Computed values

With DFT-r2SCAN, we obtain for GaN (Cmc21) a Θ_D (elastic) of 632.8 K. In experiments on GaN (P63mc), the Debye temperature is 600 K (298 K). With DFT-PBEsol, we obtain for LaYO2H2 (P-4m2) (1 + 1 superlattice) a Θ_D (elastic) of 487.1 K. With BLYP, we obtain for BaCdCu (P-6m2) a Θ_D (elastic) of 163.9 K. With DFT-r2SCAN, we obtain for CuInSTe (I212121, orthorhombic) a Θ_D (elastic) of 233.0 K. Calculations on ordered Na0.5Li0.5BeAs (P-3m1, trigonal) with DFT-PBEsol yield a Θ_D (elastic) of 429.3 K. Calculations on CsAgTe (P-6m2, hexagonal) with DFT-PBEsol yield a Θ_D (elastic) of 162.0 K. With DFT-PBEsol, we obtain for TiIrGe (P-6m2, hexagonal) a Θ_D (elastic) of 364.6 K. Measurements on TiIrGe (Pnma) find a Debye temperature of 399 K (polycrystal, calorimetric, T^3 term of low-temperature specific heat). Calculations on Ag4I3Cl (Pm-3m) with PET-OMAD-S (machine-learned potential) yield a Θ_D (elastic) of 148.2 K.